[DFT (PBE)] klockmannite copper monoselenide in P6_3/mmc, #194: atomic volume = 20.6 Å3/atom; vs measured: volume 19.31 Å³/atom (diffraction)